pyrochlore Tl2Mn2O7: calculated and measured properties

### Net moment
| source | value | notes |
|---|---|---|
| measured | 0.498 μB | saturation moment per atom, pyrochlore |
| r²SCAN | 0.545 μB/atom | calculated |
| HSE06 | 0.545 μB/atom | calculated |
| PBE+U | 0.544 μB/atom | calculated |
| r²SCAN+U | 0.545 μB/atom | calculated |

### Band gap
| source | value | notes |
|---|---|---|
| measured | 1.6 eV | optical gap, pyrochlore, 295 K, onset of optical conductivity, with absorption tail below, reflectance |
| HSE06 | 1.19 eV | calculated |
| r²SCAN+U | 0.22 eV | calculated |
| r²SCAN | 0.00 eV | calculated |
| PBEsol with ACBN0's U's | 0.95 eV | calculated |

### Lattice constant a
| source | value | notes |
|---|---|---|
| measured | 9.89 Å | - |
| measured | 9.892 Å | single crystal, 296 K, single-crystal X-ray diffraction |
| PBE+U | 10.08 Å | calculated |

### Curie-Weiss temperature
| source | value | notes |
|---|---|---|
| measured | 175 K | - |
| r²SCAN+U | 211 K | calculated |
| r²SCAN+U fit to orders | 211 K | calculated |

### Curie temperature
| source | value | notes |
|---|---|---|
| measured | 123.2 K | - |
| measured | 120 K | - |
| r²SCAN+U fit to orders, Monte Carlo | 140 K | calculated |
| r²SCAN+U | 139 K | calculated |